{"compound": "scheelite-type barium molybdate", "method": "r²SCAN", "lattice constant a [Å]": 5.616, "lattice constant c [Å]": 12.76, "density [g/cm³]": 4.908, "mean distance to the nearest neighbour [Å]": 1.935, "shortest distance from Mo to its first shell of neighbours [Å]": 1.772, "longest distance from Mo to its first shell of neighbours [Å]": 1.772, "experimental value": "a = 5.56, c = 12.76 Å (scheelite), density = 4.975 g/cm³ (298 K)"}
{"compound": "TaTi₃C₂As₂", "space_group": "P3m1", "method": "r²SCAN", "lattice constant a [Å]": 3.246, "lattice constant c [Å]": 11.83, "density [g/cm³]": 7.670, "mean distance to the nearest neighbour [Å]": 2.293}
{"compound": "Ga₄Ta₄Sc₃Hf", "space_group": "I4mm", "method": "r²SCAN", "lattice constant a [Å]": 5.555, "lattice constant c [Å]": 14.91, "density [g/cm³]": 9.498, "mean distance to the nearest neighbour [Å]": 2.804, "shortest distance from Sc to its first shell of neighbours [Å]": 2.830, "longest distance from Sc to its first shell of neighbours [Å]": 2.897}
{"compound": "SnLaRbBr₆", "space_group": "P312", "system": "+2% biaxial strain in the (11-20) plane", "method": "r²SCAN", "lattice constant a [Å]": 7.815, "lattice constant c [Å]": 7.400, "density [g/cm³]": 3.566, "mean distance to the nearest neighbour [Å]": 3.017, "shortest distance from Sn to its first shell of neighbours [Å]": 2.967, "longest distance from Sn to its first shell of neighbours [Å]": 3.017}
{"compound": "MnNi", "space_group": "R3̄m", "method": "r²SCAN", "lattice constant a [Å]": 2.618, "lattice constant c [Å]": 24.73, "density [g/cm³]": 7.711, "mean distance to the nearest neighbour [Å]": 2.508}
{"compound": "Cd₂CaSb₂", "space_group": "P3̄m1", "system": "at 4 GPa", "method": "r²SCAN", "lattice constant a [Å]": 4.578, "lattice constant c [Å]": 7.386, "density [g/cm³]": 6.298, "mean distance to the nearest neighbour [Å]": 2.897, "shortest distance from Cd to its first shell of neighbours [Å]": 2.833, "longest distance from Cd to its first shell of neighbours [Å]": 3.261, "experimental value": "Cd2CaSb2 (P-3m1) at ambient pressure: a = 4.649, c = 7.597 Å (diffraction)"}
{"compound": "ZnHgS₂", "space_group": "I4̄2d", "system": "at 4.5 GPa", "method": "HSE06", "lattice constant a [Å]": 5.584, "lattice constant c [Å]": 10.99, "density [g/cm³]": 6.401, "mean distance to the nearest neighbour [Å]": 2.358, "mean distance from the S site to its 4 nearest neighbours [Å]": 2.409}
{"compound": "L21 SnCuRh₂", "method": "r²SCAN", "lattice constant a [Å]": 6.154, "density [g/cm³]": 11.06, "mean distance to the nearest neighbour [Å]": 2.665, "experimental value": "a = 6.146 Å (Heusler)"}
{"compound": "SnLaSbO₆", "space_group": "P312", "method": "r²SCAN", "lattice constant a [Å]": 5.343, "lattice constant c [Å]": 5.207, "density [g/cm³]": 6.131, "mean distance to the nearest neighbour [Å]": 2.054}
{"compound": "cristobalite-type BPO4", "space_group": "I-4", "system": "at 12 GPa", "method": "r²SCAN", "lattice constant a [Å]": 4.027, "lattice constant c [Å]": 6.666, "density [g/cm³]": 3.249, "mean distance to the nearest neighbour [Å]": 1.462, "shortest distance from O to its first shell of neighbours [Å]": 1.450, "longest distance from O to its first shell of neighbours [Å]": 1.520, "experimental value": "BPO4 (I-4) at ambient pressure: density = 2.81 g/cm³; BPO4 (tetragonal, I-4): a = 4.338, c = 6.651 Å (hydrothermally grown)"}
{"compound": "wurtzite cadmium selenide", "space_group": "P6₃mc", "system": "-2.25% uniaxial strain along [11-20]", "method": "r²SCAN", "lattice constant a [Å]": 4.354, "lattice constant c [Å]": 7.120, "density [g/cm³]": 5.531, "mean distance to the nearest neighbour [Å]": 2.649, "shortest distance from Cd to its first shell of neighbours [Å]": 2.649, "longest distance from Cd to its first shell of neighbours [Å]": 2.659, "experimental value": "unstrained CdSe (P63mc): a = 6.05 Å, density = 5.653 g/cm³"}
{"compound": "Sn₄SiGe₃", "space_group": "Cm", "method": "r²SCAN", "lattice constant a [Å]": 16.03, "lattice constant b [Å]": 4.294, "lattice constant c [Å]": 7.436, "density [g/cm³]": 5.278, "mean distance to the nearest neighbour [Å]": 2.540, "β of the conventional cell [°]": 117.6}
{"compound": "YAgSn2S4", "space_group": "P2/m", "system": "-2% uniaxial strain along [001]", "method": "r²SCAN", "lattice constant a [Å]": 6.924, "lattice constant b [Å]": 4.038, "lattice constant c [Å]": 6.968, "density [g/cm³]": 5.072, "mean distance to the nearest neighbour [Å]": 2.794, "shortest distance from Y to its first shell of neighbours [Å]": 2.743}
{"compound": "K₃Rb₃TeS₂Se₃", "space_group": "R3", "system": "+0.75% uniaxial strain along [1-100]", "method": "HSE06", "lattice constant a [Å]": 9.239, "lattice constant c [Å]": 18.54, "density [g/cm³]": 2.933, "mean distance to the nearest neighbour [Å]": 2.872, "shortest distance from Rb to its first shell of neighbours [Å]": 3.519, "longest distance from Rb to its first shell of neighbours [Å]": 4.488}
{"compound": "Sn₂CaK₂S₄", "space_group": "C2/m", "system": "+3.6% biaxial strain in the (100) plane", "method": "PBEsol", "lattice constant a [Å]": 15.86, "lattice constant b [Å]": 4.176, "lattice constant c [Å]": 10.64, "density [g/cm³]": 2.913, "mean distance to the nearest neighbour [Å]": 2.700, "shortest distance from S to its first shell of neighbours [Å]": 2.472}
{"compound": "InTl₂KBr₄", "space_group": "P2/m", "system": "-1.6% biaxial strain in the (100) plane", "method": "r²SCAN", "lattice constant a [Å]": 8.298, "lattice constant b [Å]": 4.622, "lattice constant c [Å]": 8.028, "density [g/cm³]": 5.023, "mean distance to the nearest neighbour [Å]": 3.300, "shortest distance from Br to its first shell of neighbours [Å]": 3.282}
{"compound": "Al₃PSb₂", "space_group": "P3m1", "system": "at 1.5 GPa", "method": "PBEsol", "lattice constant a [Å]": 4.153, "lattice constant c [Å]": 10.21, "density [g/cm³]": 3.868, "mean distance to the nearest neighbour [Å]": 2.494, "shortest distance from Sb to its first shell of neighbours [Å]": 2.589, "longest distance from Sb to its first shell of neighbours [Å]": 2.636}
{"compound": "ZnPb₃STe₂Se", "space_group": "Pm", "system": "+2.4% uniaxial strain along [001]", "method": "HSE06", "lattice constant a [Å]": 7.501, "lattice constant b [Å]": 4.356, "lattice constant c [Å]": 7.936, "density [g/cm³]": 6.883, "mean distance to the nearest neighbour [Å]": 2.710, "shortest distance from S to its first shell of neighbours [Å]": 2.774}
{"compound": "Zn₇MgO₈", "space_group": "P3m1", "method": "r²SCAN", "lattice constant a [Å]": 6.478, "lattice constant c [Å]": 5.200, "density [g/cm³]": 5.361, "mean distance to the nearest neighbour [Å]": 1.968, "shortest distance from O to its first shell of neighbours [Å]": 1.961, "longest distance from O to its first shell of neighbours [Å]": 1.984}
{"compound": "Al₂Ga₃N₄P", "space_group": "Cm", "system": "-1% biaxial strain in the (010) plane", "method": "r²SCAN", "lattice constant a [Å]": 10.75, "lattice constant b [Å]": 3.303, "lattice constant c [Å]": 7.965, "density [g/cm³]": 4.761, "mean distance to the nearest neighbour [Å]": 1.956, "shortest distance from P to its first shell of neighbours [Å]": 2.230}
{"compound": "Al₃InP₂As₂", "space_group": "P3m1", "method": "r²SCAN", "lattice constant a [Å]": 4.010, "lattice constant c [Å]": 13.19, "density [g/cm³]": 3.684, "mean distance to the nearest neighbour [Å]": 2.422}
{"compound": "HfCaGeO₅", "space_group": "C2/c", "method": "HSE06", "lattice constant a [Å]": 6.875, "lattice constant b [Å]": 9.100, "lattice constant c [Å]": 7.475, "density [g/cm³]": 5.757, "mean distance to the nearest neighbour [Å]": 1.877, "β of the conventional cell [°]": 113.7}
{"compound": "Sn₄AsI₅", "space_group": "C2/m", "method": "HSE06", "lattice constant a [Å]": 19.79, "lattice constant b [Å]": 4.445, "lattice constant c [Å]": 8.959, "density [g/cm³]": 5.116, "mean distance to the nearest neighbour [Å]": 3.065, "β of the conventional cell [°]": 102.7}
{"compound": "CuNi₅", "space_group": "P4/mmm", "method": "r²SCAN", "lattice constant a [Å]": 2.471, "lattice constant c [Å]": 10.48, "density [g/cm³]": 9.263, "mean distance to the nearest neighbour [Å]": 2.449}